DFT results

Lu2InSn3O6 [C2/m], -3% biaxial strain in the (010) plane | HSEsol+SOC | electronic density of states near the Fermi level (within about 0.4 eV): 0.108 states/eV per atom | mean in-plane stress σ∥ (positive = tensile): -7.555 GPa
Ca₂Ni₄B₄ON [Cmmm, #65] | PBEsol | electronic density of states near the Fermi level (within about 0.4 eV): 0.389 states/eV per atom | Hill-averaged shear modulus GH: 87.83 GPa | E_Hill: 227.1 GPa | Poisson's ratio (Voigt–Reuss–Hill average): 0.293 | longitudinal wave speed cL in a polycrystal: 7.580 km s⁻¹ | transverse elastic wave velocity in the polycrystal: 4.103 km s⁻¹
La₂Co₅NiCu₄ [Cmmm, #65] | r2SCAN (remark: doubtful: the average over energy may be far from the value at the Fermi level itself, and can even change the other way) | electronic density of states near the Fermi level (within about 0.4 eV): 0.566 states/eV per atom
La₂CoRhSi₆ [Amm2, #38] | r2SCAN | electronic density of states near the Fermi level (within about 0.4 eV): 0.334 states/eV per atom | frequency of the highest optical mode at Γ in the computed cell: 382.8 cm^-1 | mixing energy relative to LaCoSi₃ and LaRhSi₃ in the I4mm structure: -2.349 meV per atom
YZnIn2 [C2/m] | r2SCAN+D3(BJ)-ATM | electronic density of states near the Fermi level (within about 0.4 eV): 0.320 states/eV per atom
Mo₄GeSi₇ [Pmm2, #25] | r2SCAN | electronic density of states near the Fermi level (within about 0.4 eV): 0.100 states/eV per atom
Nb5Zn [Cmmm] | r2SCAN | electronic density of states near the Fermi level (within about 0.4 eV): 0.954 states/eV per atom | frequency of the highest optical mode at Γ in the computed cell: 233.3 cm^-1
PtTeSe [P3m1, #156] | WC (remark: doubtful: it relaxed to a cell whose proportions differ from the given one's by over 8%) | electronic density of states near the Fermi level (within about 0.4 eV): 0.354 states/eV per atom
Pd₉AlIn₂ [Immm, #71], biaxially strained by +1.6% in the (001) plane | TM | electronic density of states near the Fermi level (within about 0.4 eV): 0.563 states/eV per atom
VAu₅ [P2/m, #10], biaxially strained by -0.75% in the (001) plane | optB88-vdW | electronic density of states near the Fermi level (within about 0.4 eV): 0.646 states/eV per atom | highest spin moment of any atom: 2.642 Bohr magnetons
Mn₃GaC [Pm3̄m, #221] | r2SCAN | electronic density of states near the Fermi level (within about 0.4 eV): 0.490 states/eV per atom | spin polarization near EF: -32.70 % | frequency of the highest optical mode at Γ in the computed cell: 660.9 cm^-1 | highest spin moment of any atom: 3.145 Bohr magnetons [experiment: ordered moment 1.54 μB (powder, for Mn, 150 K, neutron diffraction)]
V₁₀AgAu [C2/m, #12] | r2SCAN | electronic density of states near the Fermi level (within about 0.4 eV): 1.142 states/eV per atom | Hill-averaged shear modulus GH: 65.99 GPa | E_Hill: 177.5 GPa | Poisson's ratio (Voigt–Reuss–Hill average): 0.345 | longitudinal wave speed cL in a polycrystal: 5.859 km s⁻¹ | transverse elastic wave velocity in the polycrystal: 2.852 km s⁻¹
Ba₃Pd₃Zn₃AlSi₂ [Cm, #8] | HSE06 | electronic density of states near the Fermi level (within about 0.4 eV): 0.414 states/eV per atom
AlInGa₄P₂Sb₄ [Cm, #8] | optB88-vdW | electronic density of states near the Fermi level (within about 0.4 eV): 0.082 states/eV per atom
MoSi2-type Ti₂Zn | vdW-DF-cx | electronic density of states near the Fermi level (within about 0.4 eV): 0.921 states/eV per atom
V2Se [P4/nmm] | r2SCAN+D3(BJ) | electronic density of states near the Fermi level (within about 0.4 eV): 0.748 states/eV per atom | frequency of the highest optical mode at Γ in the computed cell: 337.3 cm^-1
CrWCu₂Al₂ [P4mm, #99] | PBEsol | electronic density of states near the Fermi level (within about 0.4 eV): 0.457 states/eV per atom | frequency of the highest optical mode at Γ in the computed cell: 332.6 cm^-1 | mixing energy relative to CrCuAl and WCuAl in the P4/nmm structure: -0.143 meV per atom
In2SiSTe2 [Fmm2] | r2SCAN-L | electronic density of states near the Fermi level (within about 0.4 eV): 0.433 states/eV per atom
Y₆Zn₄GaSn [C2/m, #12] | r2SCAN | electronic density of states near the Fermi level (within about 0.4 eV): 0.582 states/eV per atom
TaPt₂SeS₄Te [Cm, #8] | LDA | electronic density of states near the Fermi level (within about 0.4 eV): 0.292 states/eV per atom
Sr₄NiPtCu₂P₄ [Imm2, #44] | GAM (remark: doubtful) | electronic density of states near the Fermi level (within about 0.4 eV): 0.335 states/eV per atom
Sc₆As₂PSe₃ [C2/m, #12], +2.4% strain along [100], no Poisson relaxation | HSE03 | electronic density of states near the Fermi level (within about 0.4 eV): 0.353 states/eV per atom | energy difference ΔE with respect to the unstrained lattice: 6.176 meV per atom | uniaxial stress (tension positive): 4.043 GPa
Ni₉In₂Sb [P3̄m1, #164] | HSE06 (remark: doubtful: the cell isn't fully relaxed) | electronic density of states near the Fermi level (within about 0.4 eV): 0.218 states/eV per atom | spin polarization near EF: 25.88 % | highest spin moment of any atom: 0.662 Bohr magnetons | mixing energy relative to Ni₃In and Ni₃Sb in the Pm3̄m structure: -45.09 meV per atom
RuRh [P4/mmm] | r2SCAN | electronic density of states near the Fermi level (within about 0.4 eV): 1.070 states/eV per atom | Hill-averaged shear modulus GH: 192.9 GPa | E_Hill: 479.6 GPa | frequency of the highest optical mode at Γ in the computed cell: 208.3 cm^-1 | Poisson's ratio (Voigt–Reuss–Hill average): 0.243 | longitudinal wave speed cL in a polycrystal: 6.770 km s⁻¹
SrRuP [P4/nmm, #129] | PBEsol | electronic density of states near the Fermi level (within about 0.4 eV): 0.565 states/eV per atom
Ag₂ZnIn [Fmmm, #69] | rev-vdW-DF2 | electronic density of states near the Fermi level (within about 0.4 eV): 0.294 states/eV per atom
AgAu2In [P4/mmm] | PBEsol | electronic density of states near the Fermi level (within about 0.4 eV): 0.288 states/eV per atom | frequency of the highest optical mode at Γ in the computed cell: 155.8 cm^-1
La₆As₂SbBi₃ [C2/m, #12], under 3 GPa pressure | r2SCAN+SOC | electronic density of states near the Fermi level (within about 0.4 eV): 0.185 states/eV per atom
tau-manganese aluminum | PBEsol | electronic density of states near the Fermi level (within about 0.4 eV): 0.593 states/eV per atom | spin polarization near EF: -39.56 % | highest spin moment of any atom: 2.289 Bohr magnetons [experiment: MnAl (τ, P4/mmm): ordered moment 1.94 μB (for Mn)]
Pd₄Ni [C2/m, #12] | r2SCAN | electronic density of states near the Fermi level (within about 0.4 eV): 0.989 states/eV per atom | spin polarization near EF: -36.81 % | highest spin moment of any atom: 1.131 Bohr magnetons
Fe₃Pd₂ [I4/mmm, #139] | r2SCAN | electronic density of states near the Fermi level (within about 0.4 eV): 0.634 states/eV per atom | spin polarization near EF: -61.51 % | frequency of the highest optical mode at Γ in the computed cell: 286.5 cm^-1 | highest spin moment of any atom: 3.164 Bohr magnetons
SrIrGe₃ [Fmm2, #42] | rev-vdW-DF2 | electronic density of states near the Fermi level (within about 0.4 eV): 0.371 states/eV per atom